First-principles data

ordered Ag2Se0.5S0.5 [Amm2] was studied in r2SCAN meta-GGA, where its calculated VBM–CBM gap equals 1.28 eV.

Within r2SCAN meta-GGA, CaCu2F9 [P321] is found to have a ΔH_f of -2.10 eV atom⁻¹.

YThW2N6 [Imm2] was studied in r2SCAN meta-GGA, where its net spin moment equals 0.00 Bohr magnetons per atom.

Within r2SCAN+U, Ga2Cr3O8 [P-1] (remark: the magnetic order is undecided) is found to have a net spin moment of 0.00 Bohr magnetons per atom.

orthorhombic nickel germanide [Pnma] was studied in r2SCAN meta-GGA, where its shear elastic modulus equals 71.2 GPa and its Young's modulus equals 184 GPa.

Within r2SCAN meta-GGA, SrCa(CO3)2 [P21/m] is found to have a bulk modulus B_0 of 70 GPa.

ZnVO3 [I4mm] was studied in r2SCAN meta-GGA, where its mass density equals 3.92 g/cm³ and its cohesive energy equals 5.11 eV atom⁻¹.

Li2EuNbO2N2 [Fmm2] was studied in r2SCAN meta-GGA, where its atomic volume equals 12.0 Å³ per atom.

Within r2SCAN meta-GGA, ZrNiP2 [P4/nmm] is found to have a net spin moment of 0.00 Bohr magnetons per atom.

Within r2SCAN meta-GGA, Ba3PtI4 [P63/m] is found to have an ε_∞ (r2SCAN) of 6.65.

Within r2SCAN meta-GGA, Gd2MgGe2 [P4/mbm] is found to have a net spin moment of 0.00 Bohr magnetons per atom.

TlPF6 [Pa-3] was studied in r2SCAN meta-GGA, where its atomic volume equals 14.9 Å³ per atom. When TlPF6 (Pa-3) is measured, the volume is 15.64 Å³/atom (diffraction).